Simulation summary

GGA-PBEsol predicts that LiBiO₃ (R-3) has a calculated band gap of 1.23 eV. When LiBiO3 (Pccn) is measured, the optical gap is 1.7 eV (diffuse reflectance). GGA-PBEsol predicts that Li₄GeCO₆ (C2) has a calculated band gap of 4.21 eV. GGA-PBEsol predicts that WTaAg₂ (Imm2) (under 6 GPa pressure) has a calculated band gap of 0.00 eV. DFT-LDA predicts that Ti₃TaSi₂Ge₂ (Pmmm) has a calculated band gap of 0.00 eV. GGA-PBE gives TaSiC₂ (P3m1) ((0001) in-plane biaxial strain of +3%) a calculated band gap of 0.00 eV. AM05 predicts that NiNbO₄ (P2/c) has a calculated band gap of 0.00 eV. HSE gives ordered Sn₀.₂₅Si₀.₂₅Ge₀.₅ (Pmm2) (remark: doubtful: so small a gap may close between the k-points) a calculated band gap of 0.08 eV. GGA-PBE gives ordered In₀.₅Ga₁.₅O₃ (Cm) ((001) in-plane biaxial strain of +1.5%) a calculated band gap of 1.44 eV. Experimentally, In0.5Ga1.5O3 (alloy) has a band gap of 4.55 eV (PLD film). vdW-DF2 predicts that MnNiBr₄ (P4/nbm) has a calculated band gap of 0.00 eV. LDA (VWN) gives FeAl₂ (Pmmm) a calculated band gap of 0.00 eV. AM05 gives K₂InBiI₆ (Fm-3m) (under 1.5 GPa pressure) a calculated band gap of 0.00 eV. GGA-PBEsol predicts that NaNbO₂S (P4/mmm) (under 15 GPa pressure) has a calculated band gap of 0.86 eV. DFT-LDA predicts that WMoS2Te2 (P-6m2) (+0.75% shear strain between [11-20] and [0001]) has a calculated band gap of 0.00 eV. PBE+D3(BJ) predicts that 2H-WSe₂ (under 3 GPa pressure) has a calculated band gap of 0.70 eV. Measurements on WSe2 (P63/mmc) at ambient pressure find a band gap of 1.35 eV (295 K, optical absorption and photoresponse). HSE06@PBE gives ordered Ge₀.₅Si₀.₅O₂ (C222₁) (+2% [001] uniaxial strain) a calculated band gap of 6.14 eV. HSE gives zinc-blende SnC (F-43m) (remark: doubtful: the pseudopotential, basis or grid may have caused an error) a calculated band gap of 2.23 eV. GGA-PBE gives WO₂ (Cmc2₁) (in the HfO₂ lattice) a calculated band gap of 0.00 eV. GGA-PBE predicts that Ni₂GaSb (Pmn2₁) ((001) in-plane biaxial strain of +2.4%) has a calculated band gap of 0.00 eV. HSE gives ordered Sc₀.₂₅In₀.₂₅Ga₀.₅N (Pm) a calculated band gap of 2.51 eV. DFT-LDA gives LaNiGa₂ (Cmmm) a calculated band gap of 0.00 eV. r2SCAN+D3(BJ)-ATM predicts that ordered Al₀.₅Ga₀.₅VSe₄ (C2) ((001) in-plane biaxial strain of -0.75%) has a calculated band gap of 0.35 eV. GGA-PBE gives CsCl-type VMn a calculated band gap of 0.00 eV. GGA-PBEsol predicts that Sc₃InAl₂N₆ (P3m1) (under 6 GPa pressure) has a calculated band gap of 0.48 eV. vdW-DF-cx predicts that Ta2CSi (R-3m) has a calculated band gap of 0.00 eV.